First-principles data

As measured, RhSb3 (Im-3) has a = 9.232 Å (skutterudite, 298 K). According to AM05, skutterudite RhSb3 has a length of lattice vector a of 9.241 Å.
According to BLYP, ScSI (space group Pmmn) (remark: it relaxed far from the starting structure) has a length of lattice vector a of 4.011 Å, a unit cell dimension b of 5.152 Å and a cell length c of 15.226 Å.
Experiment gives Y3Sc2Al3O12 (Ia-3d) a = 12.324 Å. At the DFT (r2SCAN) level, Y3Sc2Al3O12 (space group Ia-3d) shows a length of lattice vector a of 12.333 Å.
In experiments on Ba2YbTaO6 (Fm-3m), a = 8.39 Å (diffraction). At the DFT (LDA) level, cubic double perovskite Ba2YbTaO6 shows a length of lattice vector a of 8.284 Å.
Experiment gives SrO2 (I4/mmm) a = 5.03 Å (CaC2 type, larger face-centred tetragonal cell). At the PBE+D3 level, SrO2 (space group I4/mmm) shows a length of lattice vector a of 3.540 Å and a cell length c of 6.707 Å.
As measured, HfCoSb (F-43m) has a = 6.038 Å. According to DFT-PBE, half-Heusler HfCoSb has a length of lattice vector a of 6.071 Å.
In experiments on CdIn2S4 (Fd-3m), a = 10.797 Å (spinel). According to PBE0, CdIn2S4 (space group Fd-3m) has a length of lattice vector a of 10.899 Å.
Experiment gives MnIrSn (F-43m) a = 6.182 Å (diffraction). According to r²SCAN0, half-Heusler MnIrSn has a length of lattice vector a of 6.155 Å.
In experiments on Au (Fm-3m), a = 4.07 Å (cubic). According to PBE0, Au (space group Fm-3m) has a length of lattice vector a of 4.129 Å.
In the lab, Cs2CdGe3S8 (P212121) shows a = 7.419, b = 12.51, c = 17.084 Å (293 K, diffraction, on the paper's own axes). According to PBE+D3, Cs2CdGe3S8 (space group P212121) has a length of lattice vector a of 7.433 Å, a unit cell dimension b of 12.380 Å and a cell length c of 17.122 Å.
Experiment gives BaGd2CuO5 (Pnma) a = 12.321, b = 5.724, c = 7.226 Å (diffraction, on the paper's own axes). According to DFT-PBE, BaGd2CuO5 (space group Pnma) has a length of lattice vector a of 12.356 Å, a unit cell dimension b of 5.757 Å and a cell length c of 7.325 Å.
As measured, LaOs4Sb12 (Im-3) has a = 9.303 Å (X-ray diffraction). According to PBE0, LaOs4Sb12 (space group Im-3) has a length of lattice vector a of 9.307 Å.
Experimentally, NaInSe2 (R-3m) has a = 3.972, c = 20.89 Å (powder, X-ray diffraction). According to AM05, NaInSe2 (space group R-3m) has a length of lattice vector a of 3.983 Å and a cell length c of 21.073 Å.
Experiment gives Ba2BiFeS5 (Pnma) a = 12.121, b = 8.913, c = 8.837 Å (293 K, diffraction, on the paper's own axes). At the r²SCAN+D4 level, Ba2BiFeS5 (space group Pnma) shows a length of lattice vector a of 12.138 Å, a unit cell dimension b of 8.891 Å and a cell length c of 8.899 Å.
Experiment gives Co2TiSn (Fm-3m) a = 6.077 Å (Heusler). According to B3LYP, Heusler Co2TiSn has a length of lattice vector a of 6.142 Å.
As measured, Sr2CdGe2OS6 (P-421m) has a = 9.608 Å (tetragonal). At the DFT-PBE level, melilite-type Sr2CdGe2OS6 shows a length of lattice vector a of 9.753 Å and a cell length c of 6.276 Å.
According to vdW-DF2, ZrPt (space group Cmcm) has a length of lattice vector a of 3.574 Å, a unit cell dimension b of 10.671 Å and a cell length c of 4.379 Å.
Measurements on PrLuSe3 (Cmcm) find a = 4.005, b = 12.996, c = 9.865 Å (193 K, diffraction, on the paper's own axes). At the HSEsol level, PrLuSe3 (space group Cmcm) shows a length of lattice vector a of 4.002 Å, a unit cell dimension b of 12.976 Å and a cell length c of 9.857 Å.
As measured, Ti4O7 (P-1) has a = 5.593 Å (X-ray diffraction, on the paper's own axes). At the DFT (r2SCAN) level, Ti4O7 (space group P-1) shows a length of lattice vector a of 5.614 Å, a unit cell dimension b of 6.935 Å, a cell length c of 7.124 Å, a unit-cell parameter α of 64.16 ° and an interaxial angle gamma of 74.81 °.
Experiment gives TaSi2 (P6422) a = 4.78, c = 6.56 Å (C40). At the DFT-PBE level, C40 TaSi2 (space group P6422) shows a length of lattice vector a of 4.805 Å and a cell length c of 6.598 Å.
Measurements on MgV2O6 (C2/m) find a = 9.28, b = 3.501, c = 6.731 Å (powder, X-ray diffraction, on the paper's own axes). At the HSE06+D3 level, brannerite-type MgV2O6 shows a length of lattice vector a of 9.185 Å, a unit cell dimension b of 3.433 Å, a cell length c of 6.684 Å and a lattice angle β of 111.44 °.
Experimentally, Cu2ZnGeSe4 (I-42m) has a = 5.606 Å (reported as stannite, Cu/Zn disorder likely, X-ray diffraction). At the r²SCAN0 level, stannite Cu2ZnGeSe4 (space group I-42m) shows a length of lattice vector a of 5.558 Å and a cell length c of 11.227 Å.
When CdMoTeO6 (P-421m) is measured, a = 5.286 Å (tetragonal). At the r²SCAN+D3 level, CdMoTeO6 (space group P-421m) (remark: D3 may have made this false) shows a length of lattice vector a of 5.264 Å and a cell length c of 9.014 Å.
Experiment gives LaNiO2 (P4/mmm) a = 3.958, c = 3.363 Å (infinite-layer tetragonal, 300 K, powder XRD). According to r²SCAN+D3, infinite-layer LaNiO2 has a length of lattice vector a of 3.943 Å and a cell length c of 3.342 Å.
Experiment gives Rb2AgVS4 (Fddd) a = 5.82, b = 13.359, c = 23.184 Å (diffraction, on the paper's own axes). At the B3LYP level, Rb2AgVS4 (space group Fddd) shows a length of lattice vector a of 5.990 Å, a unit cell dimension b of 13.926 Å and a cell length c of 24.029 Å.
When CeSn3 (Pm-3m) is measured, a = 4.71 Å (L1_2). At the HSE06+D3 level, CeSn3 (space group Pm-3m) shows a length of lattice vector a of 4.648 Å.
Measurements on Tl2O (R-3m) find a = 3.516, c = 37.84 Å (diffraction). According to PBE0, Tl2O (space group R-3m) has a length of lattice vector a of 3.553 Å and a cell length c of 39.594 Å.
According to rVV10, Na6Si3OS8 (space group P21/c) has a length of lattice vector a of 6.784 Å, a unit cell dimension b of 14.326 Å, a cell length c of 17.485 Å and a lattice angle β of 112.31 °.
Experimentally, Ca2CuO3 (Immm) has a = 3.259, b = 3.779, c = 12.239 Å (diffraction, on the paper's own axes). At the DFT (r2SCAN) level, Ca2CuO3 (space group Immm) shows a length of lattice vector a of 3.246 Å, a unit cell dimension b of 3.775 Å and a cell length c of 12.133 Å.
As measured, Ba3GeS5 (Pnma) has a = 12.053, b = 9.55, c = 8.598 Å (296 K, diffraction, on the paper's own axes). At the B3LYP level, Ba3GeS5 (space group Pnma) shows a length of lattice vector a of 12.387 Å, a unit cell dimension b of 9.655 Å and a cell length c of 8.915 Å.
In the lab, Cs2Cd3Te4 (Ibam) shows a = 6.667, b = 13.01, c = 15.39 Å (diffraction, on the paper's own axes). At the revTPSS level, Cs2Cd3Te4 (space group Ibam) shows a length of lattice vector a of 6.730 Å, a unit cell dimension b of 13.251 Å and a cell length c of 15.667 Å.
Experimentally, Li2B4O7 (I41cd) has a = 9.479, c = 10.29 Å (tetragonal, single crystal). According to r²SCAN+D4, Li2B4O7 (space group I41cd) has a length of lattice vector a of 9.408 Å and a cell length c of 10.327 Å.